Within DFT-LDA, a freestanding sheet of ordered Mg₀.₅Cd₀.₅Cl₂ is found to have a theoretical Eg^dir of 3.925 eV. Measurements on unstrained AlN (wurtzite, P63mc) find a band gap of 6.2 eV (300 K, direct). wurtzite AlN (space group P63mc) (on the lattice of GaN) was studied in PBE0, where its theoretical Eg^dir equals 5.799 eV. In experiments on unstrained CaCl2 (Pnnm), the band gap is 10.5 eV (single crystal, XPS and quantum yield). Within PBE+D4, CaCl₂ (space group Fm3̄m, no. 225) (under biaxial strain of +3% in the (001) plane) is found to have a theoretical Eg^dir of 4.667 eV. Within HSE06@PBE, BaSnO₂ (space group P4/nmm, no. 129) is found to have a theoretical Eg^dir of 3.216 eV. Experiment gives SiC (3C, F-43m) a smallest direct gap of 6.0 eV (298 K). 4H-SiC (space group P63mc) was studied in GGA-PBEsol, where its theoretical Eg^dir equals 3.244 eV. Within GGA-PBEsol, ordered PbZr₀.₅Hf₀.₅O₃ (space group P4/mmm, no. 123) (keeping the Pb₂ZrTiO₆ lattice) is found to have a theoretical Eg^dir of 2.311 eV. InGa2P3 (space group P3m1) was studied in HSE06@PBE, where its theoretical Eg^dir equals 1.542 eV. Within PBE0@PBE, ordered Hg₀.₂₅Zn₀.₇₅S (space group P3m1, no. 156) (under biaxial strain of -1% in the (101̄0) plane) is found to have a theoretical Eg^dir of 2.697 eV. Within GGA-PBEsol, HfZrTiSiO₈ (space group P2, no. 3) (+2% equibiaxial strain in (100), other strain components zero) is found to have a theoretical Eg^dir of 2.616 eV. Within GGA-PBE, Zr₃Si₃N₈ (space group R3, no. 146) (+0.5% [0001] uniaxial strain) is found to have a theoretical Eg^dir of 2.442 eV. Within r²SCAN, ordered K₀.₅Na₀.₅NbO₃ (space group R3m, no. 160) is found to have a theoretical Eg^dir of 2.947 eV. GaAl₂PAs₂ (space group P3m1, no. 156) (+1.5% [0001] uniaxial strain, lateral dimensions fixed) was studied in PBEsol+D3, where its theoretical Eg^dir equals 1.359 eV. When BN (hexagonal (layered), P63/mmc) is measured, the smallest direct gap is 6.42 eV (film, 300 K, photocurrent excitation spectroscopy). h-BN (space group P6₃/mmc, no. 194) (under biaxial strain of +1% in the (0001) plane) was studied in rev-vdW-DF2, where its theoretical Eg^dir equals 3.443 eV. ordered In₀.₅AlGa₀.₅S₃ (space group R3, no. 146) (under biaxial strain of +2.4% in the (112̄0) plane) was studied in HSE06@PBE, where its theoretical Eg^dir equals 2.570 eV. Within GGA-PBEsol, ordered Mg₀.₅Zn₀.₅SnO₃ (space group R3, no. 146) (+2.4% equibiaxial strain in (0001), other strain components zero) is found to have a theoretical Eg^dir of 1.768 eV. Experiment gives MgZnO2 (alloy, P63mc) a band gap of 4.5 eV (film). Within PBE+D3(BJ), MgZnO2 (space group P3m1) (+1% biaxial strain in the (0001) plane) is found to have a theoretical Eg^dir of 1.782 eV.